Simulation summary

r2SCAN predicts that a (001) film of MgMnGe (about 13 Å thick) (remark: doubtful) has a DOS near EF (about ±0.2 eV) of 0.593 states/eV per atom and a spin polarization P close to the Fermi level of 11.92 %. PBE+D3(BJ) predicts that a two-dimensional structure of BiTeI (bismuth telluroiodide) (space group P3m1, trigonal) (2 layers) (remark: doubtful) has an ionisation energy of 5.1 eV. PBEsol predicts that I substituting for Te in a sheet of BiSbSe2Te (14.3% I) has a workfunction of 4.5 eV. HSE06@PBE predicts that cadmium platinum fluoride (CdPtF6) (space group R-3, rhombohedral) has a theoretical max. energy gap near EF of 4.093 eV and a theoretical electronic gap between occupied and empty levels of 4.093 eV. Experiment gives bulk LaRu2As2 (I4/mmm) a band gap of 0 eV (a metal, no gap). PBEsol predicts that a (100) slab of lanthanum ruthenium arsenide (LaRu2As2) (space group I4/mmm, tetragonal) (4.2 Å film) has a theoretical band gap of 0.0 eV. Experiment gives Ni (Fm-3m) a saturation moment per atom of 0.61 μB (fcc, 0 K). AM05 predicts that face-centered cubic nickel has a net spin moment of 0.6 μB per atom. PBE predicts that the point defect Mo(In) (site 1 of 3) in bismuth indium oxide (BiIn3O6) (space group R3, rhombohedral) (1 in 9) (remark: doubtful: the moment doesn't fit the electron count, so bands are partly filled on this k-mesh) has a total magnetic moment per cell of 2.88 μB and a maximum site-projected spin moment of 1.396 μB. PBE predicts that Sb substituting for Si (site 2 of 2) in PtPdSi2 (space group Pmn21) (25% Sb) has a DOS near EF (about ±0.4 eV) of 0.347 states/eV per atom. optB86b-vdW predicts that ordered In2Te1.5S1.5 (space group P1, triclinic) has a CBM effective mass of 0.13 mₑ. PET-MAD-S 1.6 (machine-learned potential) predicts that In2Ga2Sb3P (space group Fmm2, orthorhombic) has a polycrystalline P-wave velocity of 3.970 km s⁻¹, a polycrystalline transverse sound velocity of 2.223 km s⁻¹ and a θD from elastic constants of 238.8 K. PW91 gives a (101) slab of ruthenium nickel silicide (RuNiSi4) (space group P4/mmm, tetragonal) (9.6 Å film) a DOS near EF (about ±0.2 eV) of 0.542 states/eV per atom. r2SCAN predicts that In2Al2SbPAs2 (space group Pm, monoclinic) has a V/N of 26 A^3/atom. PBE+D3(BJ) predicts that the (11-20) surface of AlGaAs2 (space group P3m1) (8.0 Å film) (remark: doubtful: it includes the strain energy of another functional's geometry) has a surface energy γ of 0.8 J/m². r2SCAN+rVV10 gives the point defect V(Co) (q = 0) in half-Heusler ZrCoBi (48-atom cell) a theoretical max. energy gap near EF of 0.927 eV and a theoretical electronic gap between occupied and empty levels of 0.000 eV. r2SCAN predicts that a (11-20) slab of ordered Mg0.5Zn0.5O (space group P3m1, trigonal) (9.9 Å film) has a surface energy γ of 1.3 J/m². AM05 predicts that a (001) slab of iron titanium sulfide (FeTi2S4) (space group C2/m, monoclinic) (15.2 Å film) (remark: doubtful) has a DOS near EF (about ±0.2 eV) of 0.491 states/eV per atom.